Task: estimate the PBE result for the (111) surface of CuRu3 (Pm-3m) (4.3 Å film) (remark: doubtful: it includes the strain energy of another functional's geometry).
Answer: γ$_{surf}$ 1.60 J m⁻²

Q: What does LDA give for a neutral B vacancy (3-fold site) in B2NP (P3m1) (36-atom cell, from the pure elements) (remark: doubtful: it includes the strain energy of another functional's geometry)?
A: The formation enthalpy is 0.36 eV.

Task: estimate the LDA result for I replacing Te (ITe) in CrSiTe$_{3}$ (R-3) (on 1 of 18 sublattice sites) (remark: doubtful: the moment doesn't fit the electron count, so bands are partly filled on this k-mesh).
Answer: net spin magnetization integrated over the cell 17.93 Bohr magnetons and largest atomic spin magnetic moment 3.494 Bohr magnetons

Task: estimate the rev-vdW-DF2 result for a two-dimensional crystal of 1T-CrTe$_{2}$ (4 layers thick).
Answer: vacuum work function 5.29 eV

Task: estimate the r2SCAN result for a two-dimensional crystal of FeOCl (Pmmn) (1 monolayer) (remark: not the ground state).
Answer: ionization potential (IP) 6.96 eV

Task: estimate the rev-vdW-DF2 result for a neutral missing Ge atom (VGe) in Sc$_{2}$Ge$_{2}$Te$_{5}$ (P-3m1) (periodic cell with 36 atoms).
Answer: average outward displacement of the defect's nearest neighbors -0.014 Å and largest host-atom relaxation distance 0.292 Å

Q: What does PBE give for a neutral missing Te atom (VTe) in a sheet of MoSTe (+1% in-plane biaxial strain, 36-atom supercell, referenced to the pure elements) (remark: doubtful)?
A: The formation enthalpy is 1.87 eV.

Task: estimate the PBE result for the (100) surface of GeSi3 (Pmn21) (7.8 Å film, hydrogen-capped).
Answer: calculated VBM–CBM gap 1.68 eV

Q: What does PBE give for a neutral missing O atom (VO) in 3R-AgNiO$_{2}$ (28-atom simulation cell, with respect to the elemental phases)?
A: The formation enthalpy is 1.68 eV.

Q: What does r2SCAN give for Cd substituting for Mg in B2 MgAg (Pm-3m) (1 in 16)?
A: The near-Fermi-level density of states (DOS, window half-width ≈ 0.4 eV) is 0.262 states/eV per atom.

Task: estimate the PBE result for In$_{3}$P$_{2}$As (I-4m2) (remark: doubtful: the gap is so narrow that the bands may be crossed or inverted).
Answer: calculated E$_{g}$ (direct) 0.116 eV

Task: estimate the TPSS result for the (001) surface plane of rock-salt BaSe (film 6.6 angstroms in thickness).
Answer: electron affinity 2.01 eV
In experiments on BaSe (cubic, Fm-3m), the electron affinity is 0.95 eV (298 K).

Task: estimate the PBE result for a neutral Ge vacancy in Sn3Ge (P-4m2) (under -1.6% of biaxial strain in the (001) plane, 32-atom cell, Ge-rich).
Answer: formation enthalpy 1.29 eV

Task: estimate the PBEsol result for Y$_{2}$ScAlN$_{4}$ (R3m).
Answer: ΔH$_{f}$ -1.66 eV atom⁻¹

Task: estimate the PBE+D3(BJ) result for a neutral As vacancy (next to 4 In) in InGaNAs (P3m1) (32-atom cell, from the pure elements) (remark: doubtful: it includes the strain energy of another functional's geometry).
Answer: formation enthalpy 0.01 eV

Task: estimate the r2SCAN+rVV10 result for a neutral Nb antisite on the W site (NbW) in NbWS$_{2}$Se$_{2}$ (P-6m2) (periodic cell with 24 atoms) (remark: doubtful).
Answer: near-Fermi-level density of states (DOS, window half-width ≈ 0.4 eV) 0.476 states/eV per atom

Q: What does PBE0@PBE give for a sheet of In2TeSe?
A: The calculated VBM–CBM gap is 2.65 eV.

Q: What does revPBE give for a (111) film of Co (about 10 Å thick)?
A: The total density of states (TDOS) at E$_{F}$ is 1.341 states/eV per atom, the spin polarization near E$_{F}$ is -76.57 % and the largest atomic spin magnetic moment is 1.784 Bohr magnetons.

Q: What does LDA give for the (11-20) surface plane of Al$_{2}$NP (P3m1) (film 7.0 angstroms in thickness)?
A: The electron affinity is 3.83 eV.

Q: What does PBEsol give for neutral interstitial N (N$_{\mathrm{i}}$) in ZnGeN$_{2}$ (P3m1) (periodic cell with 36 atoms)?
A: The largest host-atom relaxation distance is 0.783 Å.

Q: What does LDA give for the (100) surface of CeO2 (I41/amd) (6.4 Å film)?
A: The mean distance to the closest neighbouring atom is 2.118 Å, the film thickness t from the outermost nuclear positions is 4.616 Å and the shortest interatomic distance is 2.027 Å.

Task: estimate the PBE result for a neutral O vacancy (2-fold site) in InAlO3 (R32) (40-atom cell, from the pure elements).
Answer: formation enthalpy 4.92 eV

Task: estimate the PBE result for the (11-20) surface plane of SnSi$_{2}$ (P-3m1) (d$_{slab}$ = 8.3 Å, hydrogen termination).
Answer: film thickness t between the outermost non-hydrogen atom centers 6.411 Å and d$_{min}$ (non-H atoms only) 2.356 Å

Q: What does PBEsol give for a neutral Sr vacancy in Sr2GaVO6 (Fm-3m) (40-atom cell)?
A: The average outward displacement of the defect's nearest neighbors is 0.042 Å and the largest host-atom relaxation distance is 0.108 Å.

Q: What does revPBE give for the (11-20) surface plane of ZrSiC$_{2}$ (R3m) (film 9.9 angstroms in thickness) (remark: doubtful: it includes the strain energy of another functional's geometry)?
A: The γ$_{surf}$ is 0.98 J m⁻².

Q: What does r2SCAN give for a two-dimensional crystal of WMo$_{3}$S$_{8}$ (Pm) (2 layers thick) (remark: doubtful)?
A: The ionization potential (IP) is 5.48 eV.

Task: estimate the HSE06+D3(BJ) result for Sn replacing Al (SnAl) in AlSb (P3m1) (on 1 of 18 sublattice sites) (remark: doubtful: the step to a band edge, which was taken from another method's bands, may not hold here).
Answer: calculated widest DOS gap near the Fermi level E$_{F}$ 0.671 eV and calculated ε(lowest unoccupied) − ε(highest occupied) 0.000 eV
Experiment gives undoped AlSb (F-43m) a band gap of 1.68 eV (27 K).

Q: What does HSE06@PBE give for the (110) surface of MgO (Fm-3m) (14.9 Å film)?
A: The ionization potential (IP) is 5.98 eV.
In experiments on MgO (Fm-3m), the ionisation energy is 6.7 eV (MIES).

Q: What does PBEsol give for the (110) surface plane of Mn (Fm-3m) (film 8.7 angstroms in thickness) (remark: doubtful: it includes the strain energy of another functional's geometry)?
A: The γ$_{surf}$ is 3.43 J m⁻².

Task: estimate the HSE06 result for the (11-20) surface plane of MgZnO$_{2}$ (P3m1) (film 9.8 angstroms in thickness).
Answer: electron affinity 3.11 eV

Task: estimate the r2SCAN result for a neutral O interstitial (O$_{\mathrm{i}}$) in HfN (P6$_{3}$/mmc) (36-atom supercell at -3% (0001) epitaxial strain).
Answer: near-Fermi-level density of states (DOS, window half-width ≈ 0.4 eV) 0.246 states/eV per atom

Q: What does PW91 give for the (010) surface plane of CoNiGeSi (Pmn2$_{1}$) (film 5.3 angstroms in thickness) (remark: doubtful: it includes the strain energy of another functional's geometry)?
A: The γ$_{surf}$ is 1.91 J m⁻².